Calculations on Sn2PbSeTe2 [P3m1] with PET-OMat-S (machine-learned potential) (remark: without LO-TO splitting) yield a top zone-centre optical mode of 137 1/cm.
With MACE-MPA-0 (machine-learned potential), we obtain for MgGa₂P₂ [R3̄m] a C44 of 26.89 GPa.
Calculations on YInO₃ [R32] with DFT-LDA yield an electron effective mass m* of 0.32 m_0.
Calculations on Ga3PAs2 [P3m1] with DFT (PBEsol) yield a transverse elastic wave velocity in the polycrystal of 3.057 km s⁻¹ and a Debye temperature from elastic constants of 361.5 K.
When unstrained SrRuO3 (Pnma) is measured, the volume is 12.08 Å³/atom (diffraction). Calculations on SrRuO₃ [Imma] (+1.5% (001) biaxial strain) with CHGNet 0.3.0 (machine-learned potential) yield a cell volume per atom of 12.7 Å3/atom.
With r2SCAN meta-GGA, we obtain for ordered GeS₀.₅Se₀.₅ [P4/nmm] a density of 4.739 g/cc, a mean NN distance of 2.466 angstrom, a lattice constant a of 3.938 angstrom, a c-axis lattice parameter of 11.58 angstrom and an average nearest-neighbor distance at the 6-coordinate Ge site of 2.823 angstrom.
Calculations on RbBiO₃ [Pm3̄m] with BLYP (remark: without LO-TO splitting) yield a top zone-centre optical mode of 396 1/cm.
With HSE06@PBE, we obtain for Ba2LaNbO6 [Fm-3m] (on the lattice of Ba2YNbO6) a calculated min. direct gap of 5.011 eV.
With DFT (PBEsol), we obtain for L1₁-ordered PtCu (+2% biaxial strain parallel to (0001), zero out-of-plane strain) a DOS within ~0.2 eV of EF of 0.489 states/eV per atom and an average Fermi velocity of 6.572 10⁵ m/s.
With DFT (PBE), we obtain for ordered Sc₀.₆In₀.₄N [I4/mmm] a harmonic average of the effective mass of holes over crystal directions of 0.544 m_0, an isotropic shear modulus μ (Hill approximation) of 117.6 GPa, a Hill Young's modulus EH of 289.9 GPa, a C11 of 366.1 GPa and a C12 of 67.26 GPa.
With r2SCAN meta-GGA, we obtain for CdInS2Cl [P2/m] an electron effective mass m* of 0.22 m_0.
With PBE+D3(BJ), we obtain for 1T-SnSSe (at 3 GPa) a calculated min. direct gap of 1.073 eV.
With MACE-MPA-0 (machine-learned potential), we obtain for cubic perovskite SrZrO₃ (remark: without LO-TO splitting) a top zone-centre optical mode of 550 1/cm.
With Stillinger-Weber (force field), we obtain for ordered ZnS₀.₆Te₀.₄ [C2] (uniaxial strain ∥ [010]: +1%) a cell volume per atom of 23.4 Å3/atom.
With DFT (PBEsol), we obtain for ReMoO₆ [P42₁2] (remark: doubtful) a DOS within ~0.4 eV of EF of 0.150 states/eV per atom.
With rVV10, we obtain for ordered NiGe₀.₂₅Si₀.₇₅ [R3] (+2.4% biaxial strain parallel to (0001), zero out-of-plane strain) a DOS within ~0.2 eV of EF of 0.381 states/eV per atom.
Calculations on Si₂GeN₄ [P2₁/m] (uniaxial strain ∥ [010]: +1%) with DFT (PBEsol) yield a maximum first-shell Ge–neighbour separation r_max of 1.853 angstrom and a mean ε_trans of -0.198 %.
Calculations on beta-Ti with DFT (PBE) yield a DOS within ~0.2 eV of EF of 2.454 states/eV per atom, an average Fermi velocity of 2.828 10⁵ m/s and a largest local magnetic moment (spin contribution) of 0.000 μB.
With DFT-LDA, we obtain for a two-dimensional structure of WMoS₃Se (-1.6% in-plane uniaxial strain perpendicular to the shortest lattice vector) (remark: doubtful) an ionization potential of 6.12 eV.
With PBE+D3(BJ), we obtain for a sheet of AsSbSTe2 (+1.5% biaxial strain in its plane) an electron effective mass m* of 0.11 m_0.
With SCAN, we obtain for LaTi2BiO6 [R32] (+0.8% biaxial strain in the (0001) plane) a DOS within ~0.2 eV of EF of 0.357 states/eV per atom.
With DFT (PBEsol), we obtain for CuAu-ordered Ga₀.₅Al₀.₅N a density of 4.744 g/cc, a mean NN distance of 1.908 angstrom, a lattice constant a of 3.142 angstrom, a c-axis lattice parameter of 4.423 angstrom and a shortest Ga nearest-neighbor distance of 1.948 angstrom.
With HSE06@PBE, we obtain for Ga₅AlN₆ [P3m1] a calculated VBM–CBM gap of 3.47 eV.
Calculations on Pb₃Zr₂O₇ [I4/mmm] with DFT (PBEsol) yield a cell volume per atom of 14.9 Å3/atom.
Calculations on Ba₂PbSnO₆ [I4/m] (at 6 GPa) with PBE+D3 yield a calculated min. direct gap of 0.617 eV.
Calculations on MnAuZn₂ [P4/mmm] with DFT (PBE) yield a DOS within ~0.2 eV of EF of 0.441 states/eV per atom, an average Fermi velocity of 5.516 10⁵ m/s, a spin polarization near the Fermi level of -35.28 % and a largest local magnetic moment (spin contribution) of 2.650 μB.
Calculations on RuCo₃ [R3̄m] with rSCAN yield a DOS within ~0.2 eV of EF of 0.958 states/eV per atom, an average Fermi velocity of 3.680 10⁵ m/s, a spin polarization near the Fermi level of -30.57 % and a largest local magnetic moment (spin contribution) of 1.913 μB.
With HSE06@PBE, we obtain for a two-dimensional structure of In₂GaSb₃Te₉ (remark: doubtful: the step to a band edge, which was taken from another method's bands, may not hold here) a calculated VBM–CBM gap of 0.51 eV.
Calculations on Fe₇Co [P2/m] (+1.6% (100) biaxial strain) with MEAM (force field) yield a cell volume per atom of 11.9 Å3/atom.
Experimentally, Na4B2O5 (C2/c) has a = 10.618, b = 8.015, c = 6.287 Å (on the paper's own axes). Calculations on Na₄B₂O₅ [C2/c] (+2% (100) biaxial strain) with DFT (PBE) yield a lattice constant a of 10.55 angstrom, a b-axis length of 8.230 angstrom, a c-axis lattice parameter of 6.538 angstrom, a density of 2.415 g/cc, a mean NN distance of 1.741 angstrom and a distance from oxygen to the closest atom in its first coordination shell of 1.372 angstrom.
With DFT (PBEsol), we obtain for SnSi₂ [C2/m] (uniaxial strain ∥ [001]: +1%) a lattice constant a of 17.70 angstrom, a b-axis length of 3.987 angstrom, a c-axis lattice parameter of 8.390 angstrom, a density of 4.032 g/cc, a mean NN distance of 2.443 angstrom and a distance from tin to the closest atom in its first coordination shell of 2.572 angstrom.
Calculations on Y₂HfTiO₇ [Cm] with optB88-vdW yield a calculated min. direct gap of 2.768 eV.